{"compound": "FeAl2F9", "space_group": "P-3m1", "method": "DFT-PBE", "V/N [Å^3/atom]": 13.1}
{"compound": "Zr3Ge3N8", "space_group": "R3, #146", "system": "(0001) in-plane biaxial strain of +2%", "method": "DFT-PBEsol", "V/N [Å^3/atom]": 12.9}
{"compound": "rutile ZnF2", "space_group": "P42/mnm", "system": "+3% uniaxial strain along [001]", "method": "PBE+D3", "V/N [Å^3/atom]": 12.0, "experiment": "unstrained ZnF2 (P42/mnm): volume = 11.56 Å³/atom (diffraction)"}
{"compound": "ordered Ba0.5Sr0.5Al4", "space_group": "Cmmm, #65", "system": "-1.6% uniaxial deformation along [100]", "method": "SevenNet-0 (machine-learned potential)", "V/N [Å^3/atom]": 23.0}
{"compound": "SiO2", "space_group": "Fd-3m, #227", "system": "+1.2% uniaxial deformation along [001]", "method": "PET-OMAD-S (machine-learned potential)", "V/N [Å^3/atom]": 17.2, "experiment": "unstrained SiO2 (Fd-3m): volume = 15.04 Å³/atom (diffraction)"}
{"compound": "Li3AlAs2Mo2O14", "space_group": "P-1, #2", "system": "+2.4% uniaxial deformation along [001]", "method": "SevenNet-0+D3(BJ) (machine-learned potential)", "V/N [Å^3/atom]": 11.5, "experiment": "unstrained Li3AlAs2Mo2O14 (P-1): volume = 11.31 Å³/atom (298 K, diffraction)"}
{"compound": "W", "method": "PET-OMat-S (machine-learned potential)", "V/N [Å^3/atom]": 16.2, "experiment": "volume = 15.85 Å³/atom (diffraction)"}
{"compound": "SrMgCuAs2", "space_group": "P3m1, #156", "method": "DFT-PBE", "V/N [Å^3/atom]": 23.3}
{"compound": "cubic perovskite CdTiO3", "method": "DFT-r2SCAN", "V/N [Å^3/atom]": 11.4, "experiment": "volume = 10.55 Å³/atom (diffraction)"}
{"compound": "GeBi4Te7", "space_group": "P-3m1, #164", "system": "at 2 GPa", "method": "DFT (LDA)", "V/N [Å^3/atom]": 30.3}
{"compound": "Ga6AlP3As4", "space_group": "R3m, #160", "system": "+3% uniaxial deformation along [11-20]", "method": "GFN1-xTB (tight binding)", "V/N [Å^3/atom]": 23.3}
{"compound": "Pd3Ga2Sn2", "space_group": "Cm, #8", "method": "DFT-PBE", "V/N [Å^3/atom]": 19.4}
{"compound": "V3Pd20B6", "space_group": "Fm-3m, #225", "method": "DFT-PBE", "V/N [Å^3/atom]": 13.3}
{"compound": "Mo", "system": "at 8 GPa", "method": "DFT-PBE", "V/N [Å^3/atom]": 15.3, "experiment": "Mo (Im-3m) at ambient pressure: volume = 15.57 Å³/atom (diffraction)"}
{"compound": "delafossite AgCoO2", "space_group": "R-3m, #166", "method": "BLYP", "V/N [Å^3/atom]": 11.5}
{"compound": "WSe3", "space_group": "P4/nmm, #129", "method": "DFT-PBE", "V/N [Å^3/atom]": 38.2}
{"compound": "ZrTi3Si4", "space_group": "Pm", "method": "DFT-PBEsol", "V/N [Å^3/atom]": 15.3}
{"compound": "alpha-CsSnI3", "method": "PBE+D3", "V/N [Å^3/atom]": 48.4, "experiment": "CsSnI3 (Pnma): volume = 43.59 Å³/atom (300 K, diffraction)"}
{"compound": "NaScZr2O6", "space_group": "Fm-3m, #225", "method": "MACE-MPA-0 (machine-learned potential)", "V/N [Å^3/atom]": 14.2}
{"compound": "GaAlP2", "space_group": "Pmc21", "system": "+1.2% uniaxial strain along [001]", "method": "DFT-PBE", "V/N [Å^3/atom]": 21.0}
{"compound": "Cd2SSe", "space_group": "P-4m2", "system": "-2% uniaxial strain along [100]", "method": "PET-OMat-S (machine-learned potential)", "V/N [Å^3/atom]": 27.8}
{"compound": "Cu2CdSnO4", "space_group": "P-3m1, #164", "system": "(11-20) in-plane biaxial strain of -0.8%", "method": "DFT (LDA)", "V/N [Å^3/atom]": 13.9}
{"compound": "NiCuAl2", "space_group": "P4/mmm, #123", "system": "(001) in-plane biaxial strain of +4.5%", "method": "DFT-PBEsol", "V/N [Å^3/atom]": 12.7}
{"compound": "ZrPbS", "space_group": "P4/nmm", "system": "-1.5% biaxial strain in the (001) plane", "method": "DFT-PBEsol", "V/N [Å^3/atom]": 20.9}
{"compound": "Co2NF", "space_group": "P-4m2, #115", "system": "at 5 GPa", "method": "DFT (LDA)", "V/N [Å^3/atom]": 9.4}
{"compound": "ordered Mg0.5Zn0.5O", "space_group": "P-4m2, #115", "method": "DFT-r2SCAN", "V/N [Å^3/atom]": 11.8}
{"compound": "TaNbN2", "space_group": "P3m1", "system": "at 5 GPa", "method": "DFT-r2SCAN", "V/N [Å^3/atom]": 12.8}
{"compound": "Ba2ZrTiO6", "space_group": "P4/mmm, #123", "method": "DFT-PBE", "V/N [Å^3/atom]": 14.3}
{"compound": "InGaAl2O6", "space_group": "R3, #146", "system": "R3 configuration, 62% heteroatomic pairs", "method": "DFT-PBEsol", "V/N [Å^3/atom]": 9.8}
{"compound": "Ni3P", "space_group": "I-4, #82", "method": "DFT-r2SCAN", "V/N [Å^3/atom]": 10.6, "experiment": "volume = 10.98 Å³/atom (diffraction)"}
{"compound": "Mo3Ru6Ni", "space_group": "P3m1, #156", "method": "PET-OMat-S (machine-learned potential)", "V/N [Å^3/atom]": 14.2}
{"compound": "pyrite-type SnO2", "space_group": "Pa-3, #205", "system": "(111) in-plane biaxial strain of -2%", "method": "rigid-ion Morse (force field)", "V/N [Å^3/atom]": 10.8, "experiment": "unstrained SnO2 (P42/mnm): volume = 11.91 Å³/atom (diffraction)"}